formula, space group, system, theory, remark, result, expt.
rhombohedral Y₆OsO₁₂, "R3̄, No. 148", -, LAK, -, density of states N(E) averaged over approximately E_F ± 0.4 eV 0.195 states/eV per atom; spin polarization near the Fermi level 99.38 %; maximum site-projected spin moment 1.682 μ_B, -
Ruddlesden–Popper Sr₃V₂O₇, -, uniaxial strain ∥ [100]: +2.4%, DFT (PBEsol), doubtful, mean atomic volume 12.2 Å^3/atom, -
tetragonal BaSrCaFeO₆, "P4₂/mmc, No. 131", -, r2SCAN meta-GGA, -, density ρ 5.139 g/cm^3; mean nearest-neighbor separation 2.081 Å; unit cell dimension a 5.754 Å; lattice parameter c 8.137 Å, -
rhombohedral WCu₄, "R3̄m, No. 166", fixed WPd₄ cell, DFT (PBEsol), -, computed VBM–CBM gap 0.00 eV, -
TaRuCo2, I4/mmm, "+1.6% biaxial strain in the (001) plane, other dimensions held", mBEEF, -, computed VBM–CBM gap 0.00 eV, -
Sr4IrAg3, R-3m, -, r2SCAN meta-GGA, -, mean atomic volume 27.5 Å^3/atom, -
TiTa4Hf5, P4/mmm, -, vdW-DF2, doubtful: it includes the strain energy of another functional's geometry, heat of formation 0.18 eV per atom, -
trigonal Ti₃S₄SeTe, "P3m1, No. 156", under 8 GPa pressure, TASK, -, density of states N(E) averaged over approximately E_F ± 0.2 eV 0.270 states/eV per atom, -
monoclinic Ba₃Sr₃Pb₂SbGe₃, "C2, No. 5", -2% (010) biaxial strain, HSE06 hybrid DFT, -, density of states N(E) averaged over approximately E_F ± 0.4 eV 0.418 states/eV per atom, -
rhombohedral LaH₂Br, "R3̄m, No. 166", -, HSE06+D3, -, computed VBM–CBM gap 3.19 eV, -
tetragonal FeCu, "P4/mmm, No. 123", -, EAM (force field), without LO-TO splitting, highest Γ-point phonon frequency 267 cm⁻¹, -
monoclinic C₂₄H₂₀O₄, "P2₁/c, No. 14", under 2 GPa pressure, rVV10, -, mean atomic volume 8.2 Å^3/atom, "C24H20O4 (P21/c) at ambient pressure: volume 9.59 Å³/atom (270 K, diffraction)"